## ZrTa2C3 (P-3m1), (10-13) surface
PBEsol results
surface energy per unit area: 2.4 J/m²

## ordered Cd₀.₂Zn₀.₈O (I4̄m2, No. 119)
HISS results
calculated E_g (HISS): 2.72 eV
offset of the lowest direct gap above the band gap calculated with HISS: 0.00 eV

## ordered NiIn₀.₂Al₀.₈ (P4/mmm, No. 123)
r2SCAN results
G: 70 GPa
Young's modulus (Y): 184 GPa

## LaPd₂In (P6₃/mmc, No. 194)
r2SCAN results
average volume per atom: 22 Å^3/atom
experimental value: volume = 21.84 Å³/atom (293 K, diffraction)

## ordered Sc₀.₁₂₅Al₀.₈₇₅N (Cm, No. 8), (0 1 0) slab
r2SCAN results
surface energy per unit area: 3.2 J/m²

## hR3-calcium disilicide
Meep, on r2SCAN results
wire-grid extinction ratio (ER) at λ = 193 nm: 12.8 dB
pass-axis transmittance of the wire grid at 193 nm: 29 %

## CaGaGeH (P3m1, No. 156)
r2SCAN+rVV10 results
κ_L along a at 300 K (BTE, r2SCAN): 6.90 W/(m K)
phonon thermal conductivity along b at 300 K from r²SCAN Boltzmann transport calculations: 6.90 W/(m K)
c-axis lattice thermal conductivity at 300 K from the Boltzmann transport equation with r2SCAN: 4.32 W/(m K)
mean free path above which phonons carry half of the heat at 300 K (Boltzmann transport, r²SCAN): 23.6 nm
average lattice thermal conductivity κ_L at 300 K without isotope scattering (Boltzmann transport equation, r2SCAN): 6.25 W/(m K)
Γ_4ph/Γ_total of heat-carrying phonons at 300 K (r2SCAN, BTE): 8.2 %

## La₃ZnCrS₇ (P6₃, No. 173)
r2SCAN results
mean free path above which phonons carry half of the heat at 300 K (Boltzmann transport, r²SCAN): 46.1 nm
Γ_4ph/Γ_total of heat-carrying phonons at 300 K (r2SCAN, BTE): 4.3 %

## V6Mo5Al (Immm)
r2SCAN results
r2SCAN electron-phonon resistivity at 300 K in the lowest-resistivity direction, including any SOC correction: 22.70 μΩ-cm

## Sc12Ni5In (Immm)
r2SCAN results
average volume per atom: 20 Å^3/atom

## Hf₂ZrN₄ (Pnma, No. 62)
r2SCAN results
clamped-ion permittivity ε_∞ computed with the r2SCAN functional: 9.05

## LuAgTe2 (P3m1)
r2SCANh results
average volume per atom: 31 Å^3/atom

## DyICl₂ (C2/m, No. 12)
r2SCAN+rVV10 results
B_0: 14 GPa

## orthorhombic perovskite terbium scandate
r2SCAN results
B_0: 181 GPa

## PbAl2O4 (Ama2)
r2SCAN results
calculated band gap: 4.5 eV

## V₆CoNi (Pm3̄, No. 200)
r2SCAN, harmonic results
min ω_opt(Γ) (r2SCAN, < 0 if imaginary): 167 cm-1
r2SCAN frequency of the highest-lying Γ phonon before the LO-TO correction: 361 cm-1
softest cell-doubling zone-boundary phonon in r2SCAN (imaginary frequencies given as negative): 112 cm-1
softest unstable phonon frequency calculated with the r2SCAN functional (negative, or 0 if there is none): 0 cm-1
r²SCAN maximum phonon frequency ω_max: 361 cm-1
avg. phonon freq. (DFT, r2SCAN): 224 cm-1

## SrMo2O4(AsO4)2 (P21/c)
DD-RSH-CAM with spin-orbit coupling results
calculated lowest direct band-to-band transition energy minus band gap in DD-RSH-CAM: 0.04 eV

## Fe₄Ni₅Zn (P4/mmm, No. 123), double counting: fixed, bands: r2scan, kelvin: 600, wavelength: 5000
r2SCAN+DMFT at 600 K with a fixed double counting, paramagnetic, from the conductivity under 0.5 eV results
effective plasma frequency ω_p from the DMFT optical spectral weight below 0.5 eV: 4.87 eV

## Ho₂CoC (Immm, No. 71)
r2SCAN results
average volume per atom: 20 Å^3/atom

## MgZr₂ (R3̄m, No. 166)
r2SCAN results
formation energy from the elements: 0.0 eV per atom

## DyIr2Si2 (P4/nmm)
r2SCAN results
Drude plasma frequency calculated with r2SCAN: 4.19 eV
r2SCAN square-wire resistivity ρ (w = 8 nm, T = 300 K): 43.1 μΩ-cm
Ziman resistivity ρ_e-ph at T = 77 K (r²SCAN): 7.61 μΩ-cm
r2SCAN Drude scattering time τ at 300 K: 6.7 fs
phonon-limited (1/ρ)(dρ/dT) at T = 300 K from r2SCAN: 0.362 % per K
resistivity anisotropy ρ_max/ρ_min (r2SCAN): 3.76

## BiSc₃Te₂ (Immm, No. 71), (1 0 5) slab
r2SCAN results
workfunction: 3.2 eV

## Cs2TeSe3 (P21/c)
r2SCAN+rVV10 results
r2SCAN-BTE phonon thermal conductivity at 300 K, maximised over all directions: 0.29 W/(m K)

## NbMo₅ (Cmmm, No. 65)
r2SCAN+rVV10 results
B_0: 261 GPa

## ordered Mg₀.₅Hg₀.₅S (P4̄m2, No. 115)
r2SCAN+rVV10 results
G: 16 GPa
Young's modulus (Y): 45 GPa

## SmPdH₃ (Cmcm, No. 63)
HSE06+D3 results
formation energy from the elements: -0.6 eV per atom

## Li₂ZrWO₆ (R3, No. 146)
PBEsol results
minimum principal converse piezoelectric coefficient d with the field along the polar axis: -1.0 pC/N
highest piezoelectric coupling k² for thickness-shear vibration: 21.5 %
largest transverse piezoelectric stress coefficient e31,f of a film clamped in plane: 2.34 C/m²
maximum energy harvesting figure of merit e31,f²/ε: 14.7 GPa

## VCo (Fd3̄m, No. 227)
r2SCAN results
B_0: 193 GPa

## Tb₄PdGa₁₂ (Im3̄m, No. 229)
r2SCAN results
ratio of the second-largest to the largest principal plasma energy: 1
solar absorptivity of a planar surface: 34 %
T_vis (daylight, 10 nm thick film): 15 %
plasmonic figure of merit −ε′/ε″ at 300 nm: 0.578
R(300 nm): 57 %
reflectance contrast between polarisations at 300 nm: 0 points

## CaIn2P2 (P63/mmc)
r2SCAN+rVV10 results
net magnetization: 0.0 μB/atom

## Ge2Te3 (P-31m)
Boltzmann equation in r2SCAN+rVV10 results
remark: without scattering by electrons
anisotropy factor κ_lat(max)/κ_lat(min) at T = 300 K from the BTE with the r2SCAN meta-GGA: 2.52
300 K lattice thermal conductivity (LTC) in the lowest-κ direction from r2SCAN Boltzmann transport calculations: 0.95 W/(m K)

## ordered AlSb₀.₁₂₅As₀.₈₇₅ (F4̄3m, No. 216)
r2SCAN results
mass per unit volume: 3.78 g/cm³
E_hull (compound itself excluded from the hull): 20 meV/atom
atomization energy per atom: 3.77 eV per atom